DFT results

We ran GGA-PBEsol on ZnZr2N (space group R-3m) and found that its lowest optical phonon at the zone centre (negative if imaginary) is 123.5 cm⁻¹, its resistivity from phonons at 300 K (in the basal plane) is 39.54 μΩ cm, its resistivity from phonons at 300 K (along c) is 53.00 μΩ cm, its electron-phonon coupling constant λ is 0.591 and its electrons' mean free path at 300 K is 3.649 nm.
We ran GGA-PBEsol on BeCdSe2 (space group Cm) (-2.25% biaxial strain in the (010) plane) and found that its volume is 21.2 Å³ per atom.
We ran MACE-MPA-0 (machine-learned potential) on YNiRh (space group P-6m2) and found that its shear modulus (Hill average) is 39.99 GPa, its Young's modulus (Hill average) is 107.9 GPa, its elastic constant C11 is 202.4 GPa, its elastic constant C12 is 132.4 GPa, its elastic constant C13 is 87.74 GPa and its elastic constant C33 is 121.0 GPa.
When MgZn3Se2Te2 (space group Amm2) is calculated with GGA-PBEsol (remark: doubtful), the mean electronic relative permittivity is 7.576 and the long-wavelength refractive index (mean over directions) is 2.752.
When SnPt2S2Se4 (space group C2/m) is calculated with rVV10 (remark: doubtful: the gap is so narrow that the bands may be crossed or inverted), the computed smallest direct gap is 0.776 eV.
We ran N12 on MgLu3O (space group Pm-3m) and found that its density of states within about 0.2 eV of the Fermi level is 0.534 states/eV per atom.
We ran LDA (VWN) on BiAsSe3 (space group R3m) and found that its hole mass (harmonic mean over directions) is 0.292 m_e.
We ran HSE06 hybrid DFT on SrPb4Se5 (space group Immm) and found that its hole mass (harmonic mean over directions) is 0.203 m_e, its shear modulus (Hill average) is 28.20 GPa, its Young's modulus (Hill average) is 71.08 GPa, its Poisson's ratio (Hill average) is 0.260, its longitudinal speed of sound in a polycrystal is 3.446 km/s and its transverse speed of sound in a polycrystal is 1.962 km/s.
When Rb3CdH5 (space group I4/mcm) is calculated with r2SCAN+D4, the mean electronic relative permittivity is 2.905, the long-wavelength refractive index (mean over directions) is 1.704 and the birefringence (extraordinary less ordinary index) is 0.024.
When Au4Al (space group Cmmm) is calculated with r2SCAN+D4+SOC, the density of states within about 0.2 eV of the Fermi level is 0.283 states/eV per atom.
When Pb4S3O (space group Pm) is calculated with rVV10, the mean distance from O to its 4 nearest neighbours is 2.654 Å and the mean distance from S to its 4 nearest neighbours is 2.958 Å.
When Hg2Al (space group P63mc) is calculated with DFT-LDA, the density of states within about 0.2 eV of the Fermi level is 0.353 states/eV per atom.
When CuInSn (space group F-43m) is calculated with GGA-PBEsol (remark: without LO-TO splitting), the highest zone-center phonon frequency is 151 cm⁻¹.
When TaIrCu (space group Cmcm) is calculated with HSE06 hybrid DFT, the density of states within about 0.2 eV of the Fermi level is 0.284 states/eV per atom, the shear modulus (Hill average) is 97.97 GPa, the Young's modulus (Hill average) is 258.8 GPa, the Poisson's ratio (Hill average) is 0.321, the longitudinal speed of sound in a polycrystal is 4.824 km/s and the transverse speed of sound in a polycrystal is 2.479 km/s.
When WTiC2 (space group Amm2) is calculated with r2SCAN meta-GGA, the volume is 10.6 Å³ per atom.
We ran r2SCAN meta-GGA on Ba3SrZn4In4 (space group Pm) and found that its mean distance from Ba to its 16 nearest neighbours is 3.746 Å and its mean distance from Sr to its 16 nearest neighbours is 3.696 Å.
When YSn2N3 (space group I4/mmm) is calculated with HSE06 hybrid DFT, the volume is 14.3 Å³ per atom.
We ran LDA (VWN) on ZrSnSe4 (space group P2/m) and found that its density of states within about 0.2 eV of the Fermi level is 0.282 states/eV per atom.
When β-tellurium trioxide is calculated with OFR2, the computed band gap is 1.43 eV. When TeO3 (R-3c) is measured, the band gap is 3.25 eV (VF3-type rhombohedral (phase I, beta-TeO3), powder).
We ran GGA-PBEsol on BiTlF6 (space group R-3) ((10-10) in-plane biaxial strain of -1.2%) and found that its volume is 19.0 Å³ per atom.
We ran GGA-PBEsol on Hf3TiIr4 (space group Imm2) (-0.5% biaxial strain in the (100) plane) and found that its density of states within about 0.2 eV of the Fermi level is 0.698 states/eV per atom, its energy relative to the unstrained cell is 1.186 meV/atom and its mean in-plane stress, positive in tension is -2.081 GPa.
We ran SCAN on Co2FePb (space group Fm-3m) and found that its net magnetic moment is 1.50 μB per atom.
When FrLiHgS2 (space group I-4m2) is calculated with GGA-PBEsol (remark: doubtful), the static dielectric constant is 13.8.
We ran r2SCAN meta-GGA on cubic Laves phase LaNi2 and found that its density of states within about 0.2 eV of the Fermi level is 0.552 states/eV per atom.